With r²SCAN+rVV10, we obtain for ordered Sn0.75Ge0.25 (No. 115) a shear elastic modulus of 29 GPa and a Young's modulus (Y) of 73 GPa.

Calculations on YScMn3FeGe4 (No. 25) (elements: metals) with DFT (r2SCAN) yield a formation energy of the most stable exchange antisite pair of -0.22 eV.

Calculations on Ag3SiS4 (No. 121) with r²SCAN+rVV10 yield a density of 4.66 g cm⁻³, an energy relative to competing phases of 39 meV atom⁻¹, an E_coh per atom of 3.67 eV/atom and a density of states at the Fermi level of 0.90 per eV per atom.

With DFT (r2SCAN), we obtain for the (01-12) surface of Li2SrSiO4 (P3121) a surface energy σ of 1.1 J/m².

Calculations on the (103) Mg2PdAg surface (No. 123) with DFT (r2SCAN) yield a surface energy σ of 1.1 J/m².

With DFT (r2SCAN), we obtain for Gd2Mo3O12 (P-421m) an energy to create one oxygen vacancy on a crystal facet of 4.37 eV.

With DFT (r2SCAN), we obtain for the (10-14) surface of AgMgF3 (R-3c) a surface energy σ of 0.7 J/m².

Calculations on cubic Ag2O (No. 224) with r²SCAN+rVV10 yield a density of 7.28 g cm⁻³ and an E_coh per atom of 3.19 eV/atom. Experimentally, it has a density of 7.143 g/cm³ and a cohesive energy of 849.32 kJ/mol, or 2.9342 eV per atom (298 K).

With r²SCAN+rVV10, we obtain for ScIn3S6 (No. 148) a formation enthalpy of -1.1 eV/atom.

With DFT (r2SCAN), we obtain for Ca3Ir2O9 (No. 167) a density of 6.45 g cm⁻³, an energy relative to competing phases of 150 meV atom⁻¹ and an E_coh per atom of 5.04 eV/atom.

Calculations on the (10-17) surface of ScZrMnCo3 (R3m) with DFT (r2SCAN) yield a surface energy σ of 2.2 J/m².

Calculations on Hf15MoO32 (No. 1) with DFT (r2SCAN) yield a V/N of 11 Å³/atom.

With r²SCAN+rVV10, without spin-orbit coupling, over all directions, we obtain for NaInGeSe4 (No. 82) a conduction-band effective mass of 0.29 m0.

Calculations on Hg2BeTe3 (Cmc21) with hybrid DFT (HSE06) yield a calculated energy gap of 1.2 eV.

With DFT (r2SCAN), we obtain for LaPd12B6 (Cmc21) a formation enthalpy of -0.3 eV/atom.

Calculations on the (310) La2MgPd2 surface (No. 127) with DFT (r2SCAN) yield a WF of 3.1 eV.

Calculations on La8Ag7CuO16 (No. 2) with r²SCANh yield a calculated fundamental gap including spin–orbit effects of 3.63 eV, a density of 5.92 g cm⁻³ and an energy relative to competing phases of 22 meV atom⁻¹.

Calculations on Sr24ZrGe7O40 (Imm2) with r²SCANh yield a calculated fundamental gap including spin–orbit effects of 4.28 eV, a density of 5.17 g cm⁻³ and an energy relative to competing phases of 53 meV atom⁻¹.

Calculations on the (112) ZrPtGe2 surface (No. 129) with DFT (r2SCAN) yield a WF of 4.5 eV.

Calculations on BaRhIn2 (Cmcm) with DFT (r2SCAN) yield a formation enthalpy of -0.6 eV/atom.

Calculations on CuAlTe2 (I-42d) with an optimally tuned hybrid (PBE-based) yield a tuned short-range Fock exchange fraction α of 25.6 % and a ⟨r²⟩ − ⟨r⟩² of the Wannier function used for tuning of 5.09 Å².

Calculations on a neutral potassium vacancy defect in K3Au3Ga (No. 12) with DFT (r2SCAN) yield a M_tot(with vacancy) − M_tot(pristine) of 0.00 Bohr magnetons.

Calculations on the (230) surface of BeAl2SiN4 (Pc) with r²SCAN+rVV10 (remark: may be polar) yield a surface energy σ of 2.6 J/m².

Calculations on pyrochlore Ce2Nd2O7 with DFT (r2SCAN) yield a V/N of 15 Å³/atom.

With DFT (r2SCAN), we obtain for the (01-15) ε-Hf3N2 surface a r2SCAN energy change on adsorption of H2O without dissociation of -0.87 eV.

Calculations on K2S2 (No. 189) with r²SCAN+rVV10 yield a density of 1.98 g cm⁻³, an energy relative to competing phases of -30 meV atom⁻¹ and an E_coh per atom of 3.12 eV/atom. Measurements on it find a density of 1.973 g/cm³.

With G0W0 from r²SCAN (with r²SCAN's spin-orbit coupling added), we obtain for Sr8As5Br (No. 82) a calculated direct QP gap (G₀W₀+SOC) of 2.18 eV and a lowest direct bandgap relative to the fundamental bandgap (one-shot GW with spin-orbit interaction) of 0.00 eV.

With DFT (r2SCAN), we obtain for Ru2P (No. 62) a formation enthalpy of -0.4 eV/atom.

With DFT (r2SCAN), we obtain for antiperovskite Co3PdN a largest atom-resolved magnetic moment of 1.74 Bohr magnetons, a spontaneous magnetization of 1.21 T, a magnitude of the spin polarisation P at the Fermi energy of 82 % and an energy change from FM to the most stable non-FM ordering of 91 meV per magnetic atom. Experimentally, Co3PdN (Pm-3m) has an ordered moment of 1.2 μB (film, for Co, magnetometry).

With r²SCAN+rVV10, we obtain for the (11-22) surface of HfP (P-6m2) a surface energy σ of 1.9 J/m².

Calculations on the (100) WSi15F64 surface (No. 215) with r²SCAN+rVV10 yield a surface energy σ of 0.1 J/m².

Calculations on the (210) polar orthorhombic HfO2 surface (No. 29) with r²SCAN+rVV10 yield a surface energy σ of 1.9 J/m².